First-principles data

Task: estimate the PET-OMat-S (machine-learned potential) result for ZrSnS4 (space group I-4).
Answer: volume 31.7 A^3/atom

Task: estimate the HSE06 result for TaScMg (space group P3m1).
Answer: volume 21.1 A^3/atom

Task: estimate the rev-vdW-DF2 result for InZn<sub>2</sub>PdBa (space group Imm2) (at 2 GPa).
Answer: volume 23.1 A^3/atom

Task: estimate the PET-OMat-S (machine-learned potential) result for V2MnRu2Ir (space group I4/mmm) (remark: not the ground state).
Answer: volume 13.9 A^3/atom

Q: What does r2SCAN+rVV10 give for ordered SnS<sub>0.5</sub>Se<sub>1.5</sub> (space group P-1)?
A: The volume is 26.0 A^3/atom.

Q: What does mBEEF give for diniobium carbide (space group Pnnm)?
A: The volume is 13.7 A^3/atom.

Task: estimate the PET-OMAD-S (machine-learned potential) result for AgAuIn<sub>2</sub> (space group Fm-3m).
Answer: volume 20.0 A^3/atom

Task: estimate the PBEsol result for delta-SnAu (+2% uniaxial strain along [1-100]).
Answer: volume 22.6 A^3/atom
In experiments on unstrained SnAu (P63/mmc), the volume is 22.35 Å³/atom (diffraction).

Q: What does PET-OMat-S (machine-learned potential) give for ordered CrSn<sub>0.5</sub>Ge<sub>1.5</sub> (space group Amm2)?
A: The volume is 15.3 A^3/atom.

Q: What does MACE-MPA-0 (machine-learned potential) give for GaCo<sub>2</sub>Ta (space group I4/mmm)?
A: The volume is 13.0 A^3/atom.
Measurements on GaCo2Ta (Fm-3m) find a volume of 12.99 Å³/atom (diffraction).

Task: estimate the HSE06 result for Zr2V2CN3 (space group Cmmm).
Answer: volume 10.6 A^3/atom

Task: estimate the PBEsol result for Al<sub>2</sub>PtHf<sub>6</sub> (space group P-62m) (at 4 GPa).
Answer: volume 19.1 A^3/atom

Q: What does PET-OMat-S (machine-learned potential) give for Y4Hf3ZrSb4 (space group C2/m)?
A: The volume is 25.1 A^3/atom.

Task: estimate the LDA result for TlTeH (space group P-1) (+1.6% biaxial strain in the (100) plane).
Answer: volume 27.1 A^3/atom

Q: What does r2SCAN+rVV10 give for antimony sulfobromide (space group C2/m)?
A: The volume is 27.1 A^3/atom.
In the lab, SbSBr (Pnma) shows a volume of 26.18 Å³/atom (diffraction).

Q: What does PBEsol give for ordered Cs<sub>1.5</sub>Li<sub>1.5</sub>P (space group R-3m)?
A: The volume is 30.7 A^3/atom.

Q: What does PBEsol give for PtV<sub>3</sub>B<sub>4</sub> (space group Pmmm)?
A: The volume is 9.3 A^3/atom.

Task: estimate the r2SCAN result for Te<sub>3</sub>SeO<sub>8</sub> (space group C2).
Answer: volume 14.8 A^3/atom
Experimentally, Te3SeO8 (P-1) has a volume of 14.64 Å³/atom (diffraction).

Q: What does GFN1-xTB (tight binding) give for ordered Sn<sub>0.5</sub>Ge<sub>0.25</sub>Si<sub>0.25</sub> (space group R3m) (-1.5% biaxial strain in the (0001) plane)?
A: The volume is 27.5 A^3/atom.

Q: What does PET-OMat-S+D3(BJ) (machine-learned potential) give for half-Heusler TiCoAs (space group F-43m) (at 16 GPa)?
A: The volume is 13.1 A^3/atom.

Q: What does r2SCAN give for Al<sub>2</sub>Ga<sub>3</sub>AsSb<sub>4</sub> (space group Imm2) (+1.5% uniaxial strain along [010])?
A: The volume is 28.0 A^3/atom.

Task: estimate the vdW-DF-cx result for ruthenium monosilicide (space group P2<sub>1</sub>/c).
Answer: volume 12.9 A^3/atom

Task: estimate the SCAN+rVV10 result for ordered PbSe<sub>0.6</sub>Te<sub>0.4</sub> (space group Immm).
Answer: volume 30.8 A^3/atom

Task: estimate the OFR2 result for InCuPd<sub>2</sub> (space group P4/mmm).
Answer: volume 15.0 A^3/atom

Task: estimate the PET-OMat-S (machine-learned potential) result for Zr<sub>3</sub>HfSc (space group Cm) (+2.4% biaxial strain in the (001) plane).
Answer: volume 23.6 A^3/atom

Task: estimate the Stillinger-Weber (force field) result for Zn<sub>2</sub>HgSeTe<sub>2</sub> (space group Imm2).
Answer: volume 28.2 A^3/atom

Q: What does PBEsol give for AlAgKF<sub>6</sub> (space group C2)?
A: The volume is 15.9 A^3/atom.

Q: What does HSEsol give for Mo<sub>5</sub>Nb<sub>3</sub> (space group Fmmm)?
A: The volume is 15.8 A^3/atom.

Q: What does PET-OMAD-S (machine-learned potential) give for SnZn3SeTe3 (space group R3m)?
A: The volume is 25.6 A^3/atom.

Task: estimate the optB88-vdW result for rock-salt zirconium nitride.
Answer: volume 12.1 A^3/atom
Measurements on ZrN (Fm-3m) find a volume of 11.99 Å³/atom (diffraction).

Q: What does r2SCAN give for Rh<sub>2</sub>LaB<sub>2</sub>O (space group I4/mmm)?
A: The volume is 12.7 A^3/atom.

Task: estimate the r2SCAN+rVV10 result for TiHfN<sub>2</sub>O (space group I4mm).
Answer: volume 15.6 A^3/atom